Computed values

According to HSE06 hybrid DFT, Ba2CeNpS6 (space group No. 14) has a calculated least direct gap of 2.11 eV.

At the r²SCAN+rVV10 level, Zr2TeSe3 (space group C2/m) shows a calculated least direct gap of 0.19 eV and a calculated band gap with spin-orbit coupling of 0.00 eV.

According to r²SCAN+U, CuAt2O6 (space group No. 4) has a calculated least direct gap of 2.02 eV and a calculated band gap with spin-orbit coupling of 1.64 eV.

At the HSE06 hybrid DFT level, half-Heusler lithium zinc nitride shows a calculated least direct gap of 1.90 eV and a calculated band gap with spin-orbit coupling of 1.89 eV. In experiments on it, the band gap is 1.91 eV (at an unstated temperature) and the band gap is 1.98 eV (photoacoustic spectroscopy).